First-principles data

We ran r2SCAN+D3(BJ) on 3R-NbSe$_{2}$ (space group R3m) and found that its volume is 22 Å³/atom. Measurements on it find a volume of 21.62 Å³/atom (diffraction).

We ran HSE06 on ordered ReSTe$_{0.75}$Se$_{0.25}$ (space group R3m) and found that its volume is 21 Å³/atom.

When LaPd$_{2}$Ga (space group R$\bar{3}$m) is calculated with PBEsol, the elastic constant C13 is 68.43 GPa, the elastic constant C33 is 115.3 GPa, the elastic constant C44 is 24.91 GPa, the Drude plasma energy (mean over directions) is 5.240 eV, the Drude plasma energy (in the basal plane) is 5.927 eV and the Drude plasma energy (along c) is 3.480 eV.

When MgCd$_{5}$S$_{6}$ (space group Cm) (-3.6% biaxial strain in (010), no Poisson relaxation) is calculated with PBEsol, the static permittivity is 8.

We ran GLLB-SC on tetragonal SiS$_{2}$ (under uniaxial strain of +0.5% in the [100] direction) and found that its calculated band gap is 5.4 eV.

When Rb$_{2}$KTeH (space group P4/mmm) is calculated with WC, the bulk modulus is 15 GPa.

We ran PET-MAD-S 1.6 (machine-learned potential) on Ta$_{2}$Nb$_{7}$ (space group C2/m) ((100) plane strained biaxially by +2%) and found that its lowest optical phonon at the zone centre (negative if imaginary) is 73.79 cm⁻¹.

When LuTeF (space group R$\bar{3}$m) is calculated with HSE06, the energy of formation is -2.7 eV/atom.